Simulation summary

With r2SCAN meta-GGA, we obtain for rhombohedral Cd4Hg3S6Se (space group R3m) (at 1 GPa) a length of lattice vector a of 4.175 angstrom, a cell length c of 71.54 angstrom, a theoretical density of 6.103 g cm⁻³, an average nearest-neighbor distance of 2.546 angstrom, a shortest Cd nearest-neighbour distance of 2.534 angstrom and a maximum distance from Cd to its first-shell neighbors of 2.543 angstrom. With r2SCAN meta-GGA, we obtain for tetragonal LaPtAs (space group I41md) (+3% biaxial strain in the (110) plane) a length of lattice vector a of 4.247 angstrom, a cell length c of 15.61 angstrom, a theoretical density of 9.662 g cm⁻³, an average nearest-neighbor distance of 2.729 angstrom, a shortest La nearest-neighbour distance of 3.169 angstrom and a maximum distance from La to its first-shell neighbors of 3.401 angstrom. With DFT (PBEsol), we obtain for alpha-PbBiVO5 (at 5 GPa) a length of lattice vector a of 5.440 angstrom, a length of lattice vector b of 6.865 angstrom, a cell length c of 7.091 angstrom, a theoretical density of 8.129 g cm⁻³, an average nearest-neighbor distance of 1.906 angstrom and a shortest O nearest-neighbour distance of 1.696 angstrom. As measured, PbBiVO5 (P-1) has a = 5.609, b = 7.111, c = 7.298 Å (298 K, X-ray and neutron diffraction, on the paper's own axes). Calculations on orthorhombic BaMgGa3 (space group F222) with r2SCAN meta-GGA yield a length of lattice vector a of 6.413 angstrom, a length of lattice vector b of 6.415 angstrom, a cell length c of 11.51 angstrom, a theoretical density of 5.204 g cm⁻³, an average nearest-neighbor distance of 2.848 angstrom and a mean separation ⟨d⟩ between magnesium and its 4 closest neighbors of 2.752 angstrom. With r2SCAN meta-GGA, we obtain for hexagonal VSi2 a length of lattice vector a of 4.532 angstrom, a cell length c of 6.321 angstrom, a theoretical density of 4.746 g cm⁻³, an average nearest-neighbor distance of 2.472 angstrom, a shortest V nearest-neighbour distance of 2.489 angstrom and a maximum distance from V to its first-shell neighbors of 2.649 angstrom. Measurements on it find a = 4.572, c = 6.373 Å (C40) and a density of 4.71 g/cm³ (CrSi2 type, X-ray). Calculations on orthorhombic TeO2 (space group Fdd2) (at 5 GPa) with HSE06 hybrid DFT yield a length of lattice vector a of 7.834 angstrom, a length of lattice vector b of 10.26 angstrom, a cell length c of 4.281 angstrom, a theoretical density of 6.159 g cm⁻³, an average nearest-neighbor distance of 1.876 angstrom and a shortest O nearest-neighbour distance of 1.876 angstrom. Measurements on TeO2 (paratellurite, P41212) at ambient pressure find a density of 6 g/cm³ (293 K). Calculations on orthorhombic CoPt3O6 (space group Cmmm) (at 2 GPa) with HSE06 hybrid DFT (remark: not the ground state) yield a length of lattice vector a of 7.038 angstrom, a length of lattice vector b of 9.874 angstrom, a cell length c of 3.147 angstrom, a theoretical density of 11.24 g cm⁻³, an average nearest-neighbor distance of 1.999 angstrom and a shortest O nearest-neighbour distance of 1.960 angstrom. With r2SCAN meta-GGA, we obtain for rhombohedral ordered Hg0.4Zn0.6Se0.8Te0.2 (space group R3m) (at 6 GPa) a length of lattice vector a of 4.072 angstrom, a cell length c of 50.69 angstrom, a theoretical density of 7.122 g cm⁻³, an average nearest-neighbor distance of 2.464 angstrom, a shortest Hg nearest-neighbour distance of 2.556 angstrom and a maximum distance from Hg to its first-shell neighbors of 2.587 angstrom. With DFT (PBEsol), we obtain for Mn2Ge (space group I4/mmm) a length of lattice vector a of 3.516 angstrom, a cell length c of 12.30 angstrom, a theoretical density of 7.971 g cm⁻³, an average nearest-neighbor distance of 2.434 angstrom and a mean separation ⟨d⟩ between manganese and its 9 closest neighbors of 2.531 angstrom. With r2SCAN meta-GGA, we obtain for Zr2N2O (space group I4/mmm) (+1.6% biaxial strain in the (001) plane) a length of lattice vector a of 4.078 angstrom, a cell length c of 10.90 angstrom, a theoretical density of 4.149 g cm⁻³, an average nearest-neighbor distance of 2.047 angstrom, a shortest Zr nearest-neighbour distance of 1.960 angstrom and a maximum distance from Zr to its first-shell neighbors of 2.178 angstrom. Calculations on rhombohedral TeO3 (space group R-3c) (at 8 GPa) with r2SCAN meta-GGA yield a length of lattice vector a of 4.789 angstrom, a cell length c of 13.01 angstrom, a theoretical density of 6.770 g cm⁻³, an average nearest-neighbor distance of 1.900 angstrom, a shortest Te nearest-neighbour distance of 1.900 angstrom and a maximum distance from Te to its first-shell neighbors of 1.900 angstrom. In experiments on TeO3 (R-3c) at ambient pressure, a = 4.901, c = 13.03 Å (powder X-ray diffraction) and the density is 5.07 g/cm³. With r2SCAN meta-GGA, we obtain for cubic TiO2 (space group Fd-3m) a length of lattice vector a of 8.346 angstrom, a theoretical density of 1.825 g cm⁻³, an average nearest-neighbor distance of 1.807 angstrom and a mean separation ⟨d⟩ between titanium and its 4 closest neighbors of 1.807 angstrom. In the lab, TiO2 (tetragonal 4/mmm) shows a density of 4250 kg/m³ (single crystal). With r2SCAN meta-GGA, we obtain for orthorhombic ordered Fe2Sb0.5As0.5 (space group Imma) a length of lattice vector a of 5.569 angstrom, a length of lattice vector b of 5.570 angstrom, a cell length c of 11.82 angstrom, a theoretical density of 7.614 g cm⁻³ and an average nearest-neighbor distance of 2.507 angstrom. With r2SCAN meta-GGA, we obtain for tetragonal Pd2Ni (space group I4/mmm) (+2% uniaxial strain along [001]) a length of lattice vector a of 2.722 angstrom, a cell length c of 11.08 angstrom, a theoretical density of 10.99 g cm⁻³, an average nearest-neighbor distance of 2.590 angstrom, a shortest Pd nearest-neighbour distance of 2.590 angstrom and a maximum distance from Pd to its first-shell neighbors of 2.829 angstrom. With r2SCAN meta-GGA, we obtain for trigonal RbAlAsH (space group P3m1) a length of lattice vector a of 4.103 angstrom, a cell length c of 6.304 angstrom, a theoretical density of 3.404 g cm⁻³ and an average nearest-neighbor distance of 2.118 angstrom. With r2SCAN meta-GGA, we obtain for tetragonal Ga2SbS4 (space group I4/m) (+2.4% biaxial strain in the (001) plane) a length of lattice vector a of 7.589 angstrom, a cell length c of 6.071 angstrom, a theoretical density of 3.699 g cm⁻³, an average nearest-neighbor distance of 2.365 angstrom, a shortest S nearest-neighbour distance of 2.297 angstrom and a maximum distance from S to its first-shell neighbors of 2.297 angstrom. With r2SCAN meta-GGA, we obtain for tetragonal Pd2Cu2InSn (space group I4mm) a length of lattice vector a of 3.795 angstrom, a cell length c of 13.83 angstrom, a theoretical density of 9.559 g cm⁻³, an average nearest-neighbor distance of 2.649 angstrom, a shortest Pd nearest-neighbour distance of 2.604 angstrom and a maximum distance from Pd to its first-shell neighbors of 2.838 angstrom. With rev-vdW-DF2, we obtain for MoSeTe (space group R3m) a length of lattice vector a of 3.425 angstrom, a cell length c of 20.25 angstrom, a theoretical density of 7.324 g cm⁻³, an average nearest-neighbor distance of 2.607 angstrom, a shortest Mo nearest-neighbour distance of 2.548 angstrom and a maximum distance from Mo to its first-shell neighbors of 2.725 angstrom. With r2SCAN meta-GGA, we obtain for tetragonal HgTlCl (space group P4/nmm) a length of lattice vector a of 4.495 angstrom, a cell length c of 9.021 angstrom, a theoretical density of 8.025 g cm⁻³, an average nearest-neighbor distance of 3.038 angstrom and a mean separation ⟨d⟩ between mercury and its 4 closest neighbors of 3.178 angstrom. With r2SCAN meta-GGA, we obtain for monoclinic TlFeS2 (space group C2/m) (remark: not the ground state; doubtful) a length of lattice vector a of 11.61 angstrom, a length of lattice vector b of 5.059 angstrom, a cell length c of 6.779 angstrom, a theoretical density of 6.091 g cm⁻³, an average nearest-neighbor distance of 2.342 angstrom and a lattice parameter β (conventional cell) of 117.3 degrees. In experiments on it, a = 11.637, b = 5.307, c = 6.819 Å (powder X-ray diffraction, on the paper's own axes). In experiments on TlFeS2 (raguinite), the density is 6.33 g/cm³ (from X-ray cell). Calculations on monoclinic Pd2CuSn2 (space group C2/m) with r2SCAN meta-GGA yield a length of lattice vector a of 7.633 angstrom, a length of lattice vector b of 4.416 angstrom, a cell length c of 5.465 angstrom, a theoretical density of 9.262 g cm⁻³, an average nearest-neighbor distance of 2.701 angstrom and a mean separation ⟨d⟩ between copper and its 6 closest neighbors of 2.700 angstrom. Calculations on orthorhombic Br3F (space group Cmc21) with HSE06+D3 yield a length of lattice vector a of 7.478 angstrom, a length of lattice vector b of 8.605 angstrom, a cell length c of 7.799 angstrom, a theoretical density of 3.424 g cm⁻³, an average nearest-neighbor distance of 2.083 angstrom and a shortest F nearest-neighbour distance of 1.840 angstrom. Calculations on monoclinic PbCd3S4 (space group Cm) (+3% biaxial strain in the (100) plane) with HSE06 hybrid DFT yield a length of lattice vector a of 15.36 angstrom, a length of lattice vector b of 4.386 angstrom, a cell length c of 7.196 angstrom, a theoretical density of 5.016 g cm⁻³, an average nearest-neighbor distance of 2.589 angstrom and a shortest Cd nearest-neighbour distance of 2.544 angstrom. Calculations on monoclinic CoFe4 (space group C2/m) with DFT (PBEsol) (remark: doubtful) yield a length of lattice vector a of 4.201 angstrom, a length of lattice vector b of 2.424 angstrom, a cell length c of 10.05 angstrom, a theoretical density of 9.253 g cm⁻³, an average nearest-neighbor distance of 2.421 angstrom and a mean separation ⟨d⟩ between iron and its 12 closest neighbors of 2.427 angstrom.